Computed values

## Hf₂CaBaO₆ (space group No. 123)
DFT (LDA) results
remark: doubtful: it includes the strain energy of another functional's geometry
ΔHf: -3.6 eV atom⁻¹

## BaZrS3 (space group Pnma), on the lattice of BaZrSe3
DFT-HSE06 results
theoretical bandgap energy: 1.8 eV
observed: unstrained BaZrS3 (distorted perovskite, Pnma): band gap 1.85 eV (ceramic, optical measurement)